Computed values

Crystal; Symmetry; Case; Functional; Remark; Average volume per atom [Å3/atom]; experiment
MgCd2SnO4; Amm2; +2% uniaxial strain along [010]; MACE-MPA-0+D3(BJ) (machine-learned potential); doubtful: it relaxed to a cell whose proportions differ from the given one's by over 8%; 14.7; -
CdI2-type HfSe2; -; -; r2SCAN+rVV10; -; 25.2; -
SiC; No. 187; (0001) plane strained biaxially by +3.6%; r2SCAN+rVV10; -; 14.9; unstrained SiC (R3m): volume 10.33 Å³/atom (diffraction)
HgBiS2; No. 156; -; rev-vdW-DF2; -; 31.3; -
Hf2ZrSiO8; No. 115; under an applied pressure of 1.5 GPa; PBE; -; 10.8; -
AlB2As3; No. 187; -; LDA; -; 17.2; -
Hf3SnS8; No. 164; (0001) plane strained biaxially by +1%; SevenNet-l3i5+D3(BJ) (machine-learned potential); -; 22.1; -
YAlBN3; No. 156; -; MACE-MPA-0 (machine-learned potential); -; 11.7; -